Within GGA-PBE, o-HfO2(100) [Pca21] (5.2 Å film) is found to have a calculated VBM–CBM gap of 4.23 eV. When bulk HfO2 (phase not stated) is measured, the band gap is 5.68 eV (approximate value).
Within GGA-PBEsol, SnO2 [P3221] is found to have a calculated VBM–CBM gap of 1.78 eV. Experimentally, SnO2 (phase not stated) has a band gap of 3.6 eV (bulk, approximate).
Within HSE06@PBE, MoW3Se2Te6 [Pmm2] is found to have a calculated VBM–CBM gap of 1.11 eV.
Within rSCAN, NbRuAl2 [I-4m2] is found to have a calculated VBM–CBM gap of 0.00 eV.
Within GGA-PBE, MoP2(100) [Cmc21] (9.4 Å film) is found to have a calculated VBM–CBM gap of 0.00 eV. Experiment gives bulk MoP2 (orthorhombic Cmc21) a band gap of 0 eV (metallic, no gap).
Ga2In3P3As2 [Cm] was studied in r²SCAN, where its calculated VBM–CBM gap equals 0.60 eV.
Within DFT-LDA, CuAu-I-type Ga2SbAs is found to have a calculated VBM–CBM gap of 0.00 eV. Experiment gives GaAs0.5Sb0.5 (alloy, F-43m) a band gap of 0.81 eV.
An isolated sheet of alpha-PtO2 [P63mc] (1 layer) was studied in PBE0@PBE, where its calculated VBM–CBM gap equals 3.98 eV. Experiment gives PtO2 (P-3m1) a band gap of 1.8 eV (nanostructure, quoted from Jin et al.).
Within HSE06@PBE, GeSiN2O(001) [P21] (19.3 Å film) is found to have a calculated VBM–CBM gap of 4.26 eV.
Within HSE06@PBE, SnGeO4 [I41md] is found to have a calculated VBM–CBM gap of 2.85 eV.
Within HSE06@PBE, β-Y2Si2O7(110) [C2/m] (5.4 Å film) is found to have a calculated VBM–CBM gap of 5.36 eV.
MoW [Imma] was studied in GGA-PBEsol, where its calculated VBM–CBM gap equals 0.00 eV.
Within GFN1-xTB (tight binding), an isolated sheet of W2TiSSe5 is found to have a calculated VBM–CBM gap of 0.44 eV.
ZnCd2Te3 [P3m1] was studied in HSE06@PBE, where its calculated VBM–CBM gap equals 1.33 eV.
Within r²SCAN, Al2In2As3Sb [Amm2] is found to have a calculated VBM–CBM gap of 0.35 eV.
An isolated sheet of Pd3P2S8 [P-3m1] (1 layer) was studied in PBE+D3(BJ), where its calculated VBM–CBM gap equals 1.82 eV. In the lab, Pd3P2S8 (P-3m1) shows an optical gap of 2.57 eV (nanostructure, 2 layers, UV-Vis absorption onset).